DFT-PBEsol predicts that NaNbWO6 (P-421m) has a volume of 12.5 Å³/atom.
r2SCAN+rVV10 gives orthorhombic NiRuAl3 (Cmmm) an energy of formation of -0.60 eV/atom.
MACE-MPA-0 (machine-learned potential) predicts that tetragonal LaCr2Si2 (I4/mmm) (uniaxial strain ε = +1.6% along [110]) has a volume of 18.2 Å³/atom.
BEEF-vdW predicts that monoclinic Al3CdBi (P21/m) has a density of states within about 0.2 eV of the Fermi level of 0.477 states/eV per atom.
DFT (r2SCAN) predicts that rhombohedral B2Al5As4Sb3 (R3m) has a volume of 22.8 Å³/atom.
SCAN+rVV10 gives cubic calcium hydride fluoride (P-43m) a median energy of the optical transitions of 9.372 eV and an energy relative to the F-43m order of -7.366 meV/atom.
DFT (r2SCAN) gives YTaN2O (P4mm) a calculated band gap of 1.55 eV. As measured, YTaN2O (alloy, Pnma) has a band gap of 2.1 eV (diffuse reflectance).
DFT-PBEsol predicts that tetragonal PbHg2ZnTe4 (I-4) has an elastic constant C11 of 45.62 GPa, an elastic constant C12 of 34.86 GPa, an elastic constant C13 of 35.64 GPa, an elastic constant C33 of 50.06 GPa and an elastic constant C44 of -4.10 GPa.